First-principles data

- La2AuSn3Si3 (Amm2), at 1 GPa: PBEsol lattice constant a 4.323 Å, lattice constant b 4.178 Å, lattice constant c 23.14 Å, density 7.272 g/cm³, mean distance to the nearest neighbour 2.712 Å, mean distance from the Sn site to its first shell of neighbours 2.899 Å
- GaAlB2N4 (No. 38): PBEsol lattice constant a 2.805 Å, lattice constant b 5.604 Å, lattice constant c 8.353 Å, density 4.409 g/cm³, mean distance to the nearest neighbour 1.692 Å, shortest distance from Ga to its first shell of neighbours 1.885 Å
- Tl2CdSnTe4 (No. 121), uniaxial strain ∥ [110]: -1.5%: PBE lattice constant a 8.645 Å, lattice constant c 7.330 Å, density 6.974 g/cm³, mean distance to the nearest neighbour 3.027 Å, shortest distance from Tl to its first shell of neighbours 3.621 Å, longest distance from Tl to its first shell of neighbours 3.733 Å; vs measured: unstrained Tl2CdSnTe4 (I-42m): a = 8.425, c = 7.217 Å (175 K, diffraction)
- ZnNSe3 (No. 12): PBE+D3(BJ) lattice constant a 5.913 Å, lattice constant b 10.21 Å, lattice constant c 6.813 Å, density 5.393 g/cm³, mean distance to the nearest neighbour 2.027 Å, β of the conventional cell 108.7 °